Formula, Symmetry, Case, Functional, Result, observed
NbFe3Sr3Si2O14, "P321, No. 150", -, "PBEsol+DMFT at 600 K with no U on the anions, paramagnetic, at long wavelengths", static electronic refractive index (DFT+DMFT) 1.903, -
Mn2PbO6, "P-31m, No. 162", -, HSE, calculated minimum direct band gap 2.38 eV; D_calc 7.24 g/cm³; ΔE vs. competing phases 10 meV/atom, -
Zr6ON2, "Pnnm, No. 58", (103) face, r²SCAN, surface formation energy 2.0 J/m2, -
NbTeSe, "R3m, No. 160", -, r²SCAN, cell volume per atom 26 Å3/atom, -
Sn2SrO3, "Pnma, No. 62", -, r²SCAN, cell volume per atom 19 Å3/atom, -
NaAsS2, "P21/c, No. 14", -, r²SCAN+rVV10, Fröhlich αe 1.18; large-polaron binding energy Ep (electrons) 41.34 meV; large-polaron mass m_pol (electrons) 0.882 m₀; Fröhlich polaron coupling constant αh of valence-band holes 1.27; large-polaron binding energy Ep (holes) 44.4 meV; Fröhlich polaron mass for holes 1.260 m₀, -
PtErGe, "Pnma, No. 62", -, r²SCAN, "r2SCAN square-wire resistivity ρ (w = 8 nm, T = 300 K) 36.2 μΩ·cm", -
shandite Pb2Ni3S2, -, -, r²SCAN, root-mean-square band velocity at EF 2.33 10⁵ m/s; ωp (E ∥ a) 2.09 eV; plasma frequency for light polarized along b 2.09 eV; ωp (E ∥ c) 1.91 eV, -
Zn4CdTe5, "I-4m2, No. 119", (100) face, r²SCAN+rVV10, surface formation energy 0.4 J/m2, -
PtHf3N, "Pnma, No. 62", (021) face, r²SCAN, surface formation energy 2.3 J/m2, -
HgCdSeS, R3m, -, G0W0 with spin-orbit coupling, calculated band-gap energy 0.5 eV, -
V3Ti2Li3O10, "P-1, No. 2", -, "Meep, on r²SCAN+U with the gap of HSE06", wire-grid polarizer extinction ratio at 193 nm 31.6 dB; TM transmittance of the wire-grid polarizer at 193 nm 26 %, -
GaPSe2S2, "P21/c, No. 14", -, r²SCAN, cell volume per atom 26 Å3/atom, -
PtGeTe, "P213, No. 198", -, r²SCAN, net magnetic moment μ 0.0 μ_B/atom, -
Al8Mn4Zr, "I4/mmm, No. 139", -, r²SCAN, cell volume per atom 15 Å3/atom, -
kyanite (Al2SiO5), "P-1, No. 2", (101) face, r²SCAN+rVV10, surface formation energy 1.7 J/m2, -
Zn2TeSe, R3m, -, Boltzmann equation in r²SCAN, "wave-like tunneling fraction of the lattice thermal conductivity at room temperature from the Boltzmann transport equation with r2SCAN 0.66 %; κL,max/κL,min at room temperature (r2SCAN, BTE) 1.05; lattice contribution to the thermal conductivity along the least conducting axis at room temperature, calculated by solving the BTE with the r²SCAN functional 10.89 W m⁻¹ K⁻¹; mean relative spectral width of the phonon modes at room temperature from Boltzmann transport theory at the r²SCAN level 1.05 %; directionally averaged lattice thermal conductivity κL at room temperature from the r2SCAN phonon BTE 11.22 W m⁻¹ K⁻¹", -
scheelite-type MoSrO4, "I41/a, No. 88", -, Boltzmann equation in r²SCAN, "relative coherence contribution to the lattice thermal conductivity at room temperature (r2SCAN) 7.50 %; κL,max/κL,min at room temperature (r2SCAN, BTE) 1.17; lattice contribution to the thermal conductivity along the least conducting axis at room temperature, calculated by solving the BTE with the r²SCAN functional 3.32 W m⁻¹ K⁻¹; r2SCAN average phonon linewidth-to-frequency ratio at room temperature 2.1 %; directionally averaged lattice thermal conductivity κL at room temperature from the r2SCAN phonon BTE 3.69 W m⁻¹ K⁻¹", "thermal conductivity = 4.16 W/(m K) (along c, 295 K, quoted from Flournoy and Brixner 1965)"
MoSc3N4, "I-43m, No. 217", "temperature: 300, grain: 50", Boltzmann equation in the hybrid HSE06, average phonon broadening relative to mode frequency at room temperature from the BTE with the HSE06 hybrid functional 0.73 %, -
HfCuCsSe3, "Cmcm, No. 63", -, r²SCAN, D_calc 6.35 g/cm³; ΔE vs. competing phases -19 meV/atom; atomization energy per atom 4.42 eV per atom, -
Ti4Li2O9, "C2/m, No. 12", -, r²SCANh, high-frequency dielectric constant 3.89; lowest zone-center optical phonon frequency 86 1/cm; maximum zone-center phonon frequency with LO-TO splitting 998 1/cm, -
Na2CdS2, Ibam, -, r²SCAN+rVV10, net magnetic moment μ 0.0 μ_B/atom, -
GaAsO4, "I41md, No. 109", temperature: 300, "Boltzmann equation in PET-MAD, on a structure that the potential relaxed and DFT didn't", "average κL at room temperature (MLIP, BTE) 15.19 W m⁻¹ K⁻¹; lattice thermal conductivity along the most conductive direction at room temperature from the Boltzmann transport equation with a machine-learned potential 21.38 W m⁻¹ K⁻¹; LTC in the most thermally resistive direction at room temperature from the phonon Boltzmann equation with MLIP force constants 12.10 W m⁻¹ K⁻¹; lattice thermal conductivity anisotropy ratio κ_max/κ_min at room temperature (BTE, machine-learned potential) 1.77; average lattice thermal conductivity without isotope scattering at room temperature from the Boltzmann transport equation with a machine-learned interatomic potential 15.28 W m⁻¹ K⁻¹; phonon ⟨Γ/ω⟩ at room temperature (MLIP, BTE) 1.52 %", -
Ni3Si4, "R-3m, No. 166", -, r²SCAN, "r2SCAN square-wire resistivity ρ (w = 8 nm, T = 300 K) 17.0 μΩ·cm", -